First-principles data

Ba2YNbO6 (Fm-3m) (on the lattice of Ba2ScNbO6) was studied in GW (G0W0@PBE), where its theoretical energy gap equals 4.58 eV. When unstrained Ba2YNbO6 (Fm-3m) is measured, the band gap is 3.8 eV (powder, diffuse reflectance).
yttrium niobate (YNbO4) (P-4m2, No. 115) was studied in GW (G0W0@PBEsol), where its theoretical energy gap equals 2.97 eV. When YNbO4 (monoclinic fergusonite, C2/c) is measured, the band gap is 4.55 eV (powder, UV-vis diffuse reflectance).
GaAl3PSbAs2 (Amm2, No. 38) ((001)-plane biaxial strain: +3.6%, cell clamped out of plane) was studied in HSE06@PBE, where its theoretical energy gap equals 1.07 eV.
NiPdIn2 (C2/m, No. 12) (same cell size and shape as NiAuIn2) was studied in PBE, where its theoretical energy gap equals 0.00 eV.